Crystal & Space group & System & Theory & Result & observed \\
\hline
(100) Al₂BeS₄ surface & No. 227 & - & r2SCAN meta-GGA & surface formation energy 0.55 J/m2 & - \\
Co₂Sr₂Ba₃N₄ & No. 14 & temperature: 300 & Boltzmann equation in r2SCAN & r2SCAN average phonon linewidth-to-frequency ratio at 300 K 5.9 %; relative coherence contribution to the lattice thermal conductivity at 300 K (r2SCAN) 35 % & - \\
TaW & Pm-3m & spin-orbit: if heavy & Ziman's formula (on r2SCAN's electron-phonon coupling, with PBEsol's spin-orbit correction) & temperature coefficient of the phonon-limited resistivity at 300 K (r2SCAN, with any spin-orbit correction) 0.362 % per K & - \\
grumiplucite (Bi2HgS4) & C2/m & - & DD-r2SCANH with spin-orbit coupling & theoretical band gap 1.49 eV & band gap = 1.41 eV (powder, diffuse reflectance) \\
RbB₂AsO₆ & No. 33 & - & r2SCAN meta-GGA & mass per unit volume 3.23 g/cm³; formation energy with respect to competing phases 6 meV per atom; cohesive energy 5.43 eV/atom & - \\
Ni₃CoP₈ & No. 148 & spin-orbit: if heavy & r2SCAN meta-GGA & Allen-Dynes logarithmic average frequency ωln (r2SCAN, any SOC correction included) 28.6 meV; London magnetic penetration depth of the defect-free crystal (r2SCAN plus any SOC correction) 68 nm; ξ0 (clean limit, r2SCAN + any SOC correction) 188 nm; superconducting gap variation across the Fermi surface (r2SCAN, SOC-corrected where applicable) 33 %; electron–phonon coupling constant times mean square phonon energy (r2SCAN, including any spin–orbit correction) 587 meV² & - \\
Ca5Mg4V6O24 & I4122 & temperature: 300, mass of: Mg, mass: 65.4 & Boltzmann equation in r2SCAN+U, with Mg's mass set to 65.4 & orientation-averaged phonon thermal conductivity at 300 K from the Boltzmann transport equation using r²SCAN+U and a modified mass for one element 2.87 W/(m K); lattice thermal conductivity along the most conductive direction at 300 K from the Boltzmann transport equation (r2SCAN+U, atomic mass of one element changed) 3.03 W/(m K); lowest directional κL at 300 K (r2SCAN+U, phonon BTE, one element's mass altered) 2.55 W/(m K); κL,max/κL,min at 300 K with the mass of one element modified (r²SCAN+U, BTE) 1.19; mean lattice thermal conductivity κl at 300 K with all elements monoisotopic and one assigned a different mass (Boltzmann transport, r2SCAN with a Hubbard U) 2.88 W/(m K); average phonon linewidth-to-frequency ratio at 300 K from the r2SCAN+U Boltzmann transport equation with the mass of one element modified 2.01 % & - \\
γ-Zn₃P₂O₈ & No. 14 & temperature: 200 & r2SCAN meta-GGA & c-axis lattice thermal conductivity at 200 K from the Boltzmann transport equation with r2SCAN 2.29 W/(m K) & - \\